{"compound": "trigonal Be1 Cd1 S1 Se1", "space_group": "P3m1, no. 156", "method": "DFT (PBEsol)", "CBM effective mass [m_e]": 0.15}
{"compound": "KBrF4", "space_group": "I4/mcm", "method": "PET-OMAD-S (machine-learned potential)", "remark": "without LO-TO splitting", "highest phonon wavenumber at q = 0 (without LO–TO splitting) [cm^-1]": 508, "experiment": "highest zone-centre phonon = 530 cm⁻¹ (Raman spectroscopy)"}
{"compound": "hexagonal S1 Sc1", "space_group": "P6_3/mmc, no. 194", "method": "r2SCAN meta-GGA", "bulk modulus B [GPa]": 104}
{"compound": "rock-salt CaSe", "space_group": "Fm-3m", "system": "at 1 GPa", "method": "DFT (PBEsol)", "a-axis lattice constant [Å]": 5.832, "mass density [g/cc]": 3.987, "mean nearest-neighbour distance [Å]": 2.916, "shortest bond length from Se to its first coordination sphere [Å]": 2.916, "longest Se–neighbour distance in the first coordination sphere [Å]": 2.916, "volume strain εV [%]": -1.802, "experiment": "CaSe (Fm-3m): a = 5.91 Å (host lattice for dilute Eu2+ doping); CaSe (Fm-3m) at ambient pressure: density = 3.82 g/cm³"}
{"compound": "NaCl-type BaS", "method": "DFT (PBE)", "mean atomic volume [Å³ per atom]": 34, "experiment": "volume = 32.58 Å³/atom (diffraction)"}
{"compound": "orthorhombic Hf1 O8 Sn3", "space_group": "Immm, no. 71", "method": "DFT (PBEsol)", "CBM effective mass [m_e]": 0.26}
{"compound": "tetragonal N2 Sc1 Y1", "space_group": "P4/nmm, no. 129", "method": "MACE-MPA-0 (machine-learned potential)", "elastic tensor component C44 [GPa]": 140.3, "ν (Hill average)": 0.195, "isotropic aggregate VP [km s⁻¹]": 8.427, "isotropic aggregate VS [km s⁻¹]": 5.189, "ΘD (elastic) [K]": 720.0}
{"compound": "2H-MoSSe", "space_group": "P63mc", "method": "GW (G₀W₀@PBEsol)", "calculated Eg (direct) [eV]": 2.027}
{"compound": "trigonal C3 Hf2 Ta1", "space_group": "P-3m1, no. 164", "method": "PET-OMAD-S (machine-learned potential)", "elastic tensor component C44 [GPa]": 207.5, "ν (Hill average)": 0.223, "isotropic aggregate VP [km s⁻¹]": 5.995, "isotropic aggregate VS [km s⁻¹]": 3.580, "ΘD (elastic) [K]": 519.1}
{"compound": "tetragonal As1 Ga4 P1 Sb2", "space_group": "I-42m, no. 121", "method": "DFT (PBEsol)", "lowest Γ-point phonon frequency excluding acoustic modes (imaginary reported as negative) [cm^-1]": 64.18}
{"compound": "laurite (RuS2)", "method": "DFT (PBEsol)", "mass density [g/cc]": 6.315, "mean nearest-neighbour distance [Å]": 2.242, "a-axis lattice constant [Å]": 5.580, "Ru-site bond length averaged over the 6 nearest neighbours [Å]": 2.335, "experiment": "density = 6 g/cm³ (laurite, pyrite type), a = 5.6 Å (pyrite, 298 K, X-ray diffraction)"}
{"compound": "RuO2", "space_group": "P42/mnm", "system": "-0.5% uniaxial strain along [001]", "method": "r2SCAN meta-GGA", "N(E) within ~0.2 eV of EF [states/eV per atom]": 0.492, "Drude ħω_p (rms average over x, y and z) [eV]": 3.427, "unscreened plasma energy in the basal plane [eV]": 3.466, "bare c-axis plasma frequency ωp,c [eV]": 3.348, "direction-averaged ρλ [10⁻¹⁶ Ω m²]": 13.97, "resistivity–mean free path product in the basal plane [10⁻¹⁶ Ω m²]": 13.76, "experiment": "RuO2 (P42/mnm): plasma energy = 3.16 eV (in the basal plane, for light polarised along a, at 10 K and at room temperature, from optical reflectivity, on a single crystal); unstrained RuO2 (P42/mnm): plasma energy = 5.22 eV (Drude term of Drude-Lorentz fit, bulk)"}
{"compound": "CuPt-ordered GaAlAs2", "method": "GW (G₀W₀@PBE)", "calculated energy band gap [eV]": 1.7}
{"compound": "cubic Mg2 Si1", "space_group": "Fm-3m, no. 225", "system": "-1.6% isotropic strain within the (001) plane", "method": "DFT (PBEsol)", "G_VRH [GPa]": 49.22, "VRH Young's modulus [GPa]": 117.1, "strain energy [meV/atom]": 5.010, "mean biaxial stress (tension positive) [GPa]": -2.277, "isotropic aggregate VP [km s⁻¹]": 7.876, "isotropic aggregate VS [km s⁻¹]": 4.877, "experiment": "unstrained Mg2 Si1 (Fm-3m): shear modulus = 47.6 GPa (single crystal, isotropic average of measured single-crystal elastic constants); unstrained Mg2 Si1 (antifluorite, Fm-3m): Young's modulus = 120 GPa"}
{"compound": "InAlN2", "space_group": "R3m", "system": "on the lattice of GaAlN2", "method": "DFT (PBE)", "harmonic mean of the directional hole effective masses [m_e]": 0.497}
{"compound": "ε-FeSi", "method": "DFT (PBE)", "mean atomic volume [Å³ per atom]": 11}
{"compound": "trigonal Al2 As1 P1", "space_group": "P3m1, no. 156", "system": "+2.4% isotropic strain within the (11-20) plane", "method": "r2SCAN meta-GGA", "harmonic mean of the directional hole effective masses [m_e]": 0.340, "strain energy [meV/atom]": 13.23, "mean biaxial stress (tension positive) [GPa]": 3.992}
{"compound": "Ag2InGaTe4", "space_group": "I-4", "method": "LAK", "remark": "doubtful: it includes the strain energy of another functional's geometry", "formation energy from the elements [eV/atom]": -0.4}
{"compound": "fluorite-type AuGa2", "method": "CHGNet 0.3.0 (machine-learned potential)", "mean atomic volume [Å³ per atom]": 20, "experiment": "volume = 18.57 Å³/atom (diffraction)"}
{"compound": "monoclinic Bi1 Te2 Tl1", "space_group": "C2/m, no. 12", "method": "DFT (PBEsol)", "bulk modulus B [GPa]": 35}
{"compound": "beta-Sn", "space_group": "I41/amd", "method": "r2SCAN meta-GGA", "mean atomic volume [Å³ per atom]": 28, "experiment": "volume = 27.05 Å³/atom (diffraction)"}
{"compound": "ScAu2", "space_group": "I4/mmm", "method": "DFT (PBE)", "mean atomic volume [Å³ per atom]": 19}
{"compound": "rhombohedral C2 V1 W1", "space_group": "R3m, no. 160", "method": "r2SCAN meta-GGA", "resistivity–mean free path product in the basal plane [10⁻¹⁶ Ω m²]": 8.850, "ρλ along the c-axis [10⁻¹⁶ Ω m²]": 9.366}
{"compound": "WMoN2", "space_group": "P-6m2", "method": "DFT (PBEsol)", "a-axis lattice constant [Å]": 2.846, "unit-cell edge length c [Å]": 5.701, "mass density [g/cc]": 12.78, "mean nearest-neighbour distance [Å]": 2.161}